## Pd₂In₃ [P3̄m1], +2.4% uniaxial deformation along [0001], cell otherwise fixed
GGA-PBEsol results
lowest optical phonon frequency at Γ (imaginary shown as negative): 89.23 cm^-1

## CdY₃C [Pm3̄m]
AM05 results
calculated E_gap: 0.00 eV

## Heusler MnPd₂In, -0.75% equibiaxial strain in (001)
GGA-PBEsol results
lowest optical phonon frequency at Γ (imaginary shown as negative): 116.1 cm^-1

## RePt₃ [I4/mmm]
r²SCAN results
D(E) averaged from about 0.2 eV below to about 0.2 eV above EF: 0.628 states/eV per atom
average Fermi velocity: 5.466 10⁵ m/s
unscreened plasma energy averaged over polarisation directions: 5.962 eV
Drude ħω_p (ab-plane component): 6.774 eV
Drude plasma frequency for light polarized along c: 3.853 eV
ρ × λ (directional average): 8.207 10⁻¹⁶ Ω m²

## Ti₃In [Pm3̄n]
LDA results
V/N: 16.7 Å³/atom

## K₂Na₂MgZn₃P₄ [Fmm2]
GAM results
remark: without LO-TO splitting
highest optical phonon frequency at Γ: 326 cm^-1

## Ca₂Zn₂Al [Immm]
PET-MAD-S 1.6 (machine-learned potential) results
Voigt–Reuss–Hill shear modulus: 26.64 GPa
E_VRH: 65.92 GPa
Poisson's ratio (Voigt–Reuss–Hill average): 0.237
longitudinal sound velocity vl (polycrystalline): 4.726 km/s
speed of sound (shear waves, polycrystal): 2.774 km/s
Debye temperature from elastic constants: 322.8 K

## Fe₂Ni₃Ag [P4/mmm]
GGA-PBEsol results
remark: without LO-TO splitting
highest optical phonon frequency at Γ: 291 cm^-1

## SiGe₃O₈ [C2]
PET-OMAD-S (machine-learned potential) results
bulk elastic modulus: 18 GPa

## CuCdVO₄ [Cmcm]
GGA-PBEsol results
V/N: 12.3 Å³/atom
experimental value: volume = 12.72 Å³/atom (diffraction)

## MgCdSi₂P₄ [I4̄], +1.2% equibiaxial strain in (001)
GGA-PBEsol results
lowest optical phonon frequency at Γ (imaginary shown as negative): 83.59 cm^-1

## Mg₂Zn₂SnPbO₈ [C2/m]
r²SCAN results
mass density: 6.358 g/cc
mean distance to the closest neighbouring atom: 2.028 Å
lattice parameter a: 10.69 Å
b-axis length: 6.060 Å
c lattice constant: 6.330 Å
cell angle beta (conventional cell): 126.2 deg